1. TaHfTe [P4/nmm]: DFT (r2SCAN) formation energy -0.51 eV per atom
2. Al₉Ni₂Rb [P6/mmm]: DFT (r2SCAN) formation energy -0.29 eV per atom
3. K2Cu2Te5 [Cmcm]: DFT (r2SCAN) formation energy -0.51 eV per atom
4. GeSb₄S₇ [P3̄m1]: HSE06+D3 formation energy -0.22 eV per atom
5. Zr₈ZnPb₇O₂₄ [P1]: B3LYP formation energy -2.70 eV per atom
6. Ga₂Y [P6/mmm]: r²SCAN+rVV10 formation energy -0.79 eV per atom [experiment: formation enthalpy -204.3 kJ/mol (powder, high-temperature direct synthesis calorimetry)]
7. TiBaN₂ [P4/nmm]: DFT (r2SCAN) formation energy -1.52 eV per atom
8. Rh₅Ti₃ [Pbam]: DFT (r2SCAN) formation energy -0.84 eV per atom
9. PdCuAsSe₂ [Cmc2₁]: DFT (r2SCAN) formation energy -0.32 eV per atom
10. PdCa₃₅N₁₂Te₁₈ [P1]: DFT (r2SCAN) formation energy -1.50 eV per atom
11. InCd₂CuS₄ [I4̄2m]: DFT (r2SCAN) formation energy -0.71 eV per atom
12. InGa2P3 [Cc]: DFT (r2SCAN) formation energy -0.46 eV per atom